First-principles data

formula; symmetry; case; method; result
podlesnoite (BaCa₂(CO₃)₂F₂); -; -; a hybrid's calculation of manganese's light (HSE06 ΔSCF on r2SCAN+U's structure, scaled to measurement); energy of Mn²⁺'s emission 2.266 eV
Ba₂MnTiO₆; R3̄m; -; r²SCAN; formation energy -3.00 eV/atom
YIrSi; Pnma; (201) surface; r2SCAN+rVV10; work function 3.65 eV
Zr₃Fe₄Si₄; Immm; -; r²SCAN; mean energy of a set of vacancies 2.20 eV
Ga₄Se₃; Pnnm; -; r2SCAN+rVV10; bulk modulus 37 GPa
LiSCN; Pnma; -; r²SCAN; volume 15.1 Å³/atom
Li₄TaNb₃O₁₂; R3; Ti incorporated on the Nb sublattice; the study of a defect (r2SCAN, along one configuration coordinate); "width of the defect's emission band at half its height, at 300 K 0.72 eV; defect's Huang-Rhys factor 21.5"
GaSnTe; R3̄m; -; r2SCAN+rVV10; volume 32.2 Å³/atom